{"compound": "WVO4", "space_group": "P2/c", "method": "DFT (PBEsol)", "magnetization M [μB/atom]": 0.49}
{"compound": "Ba2Mn2Bi2O", "space_group": "P63/mmc", "method": "DFT (PBEsol)", "remark": "not the ground state", "a-axis length [Å]": 4.734, "unit cell dimension c [Å]": 19.86, "crystal density [g cm⁻³]": 7.051, "mean nearest-neighbor separation [Å]": 2.546, "lab value": "a = 4.803, c = 20.097 Å (diffraction)"}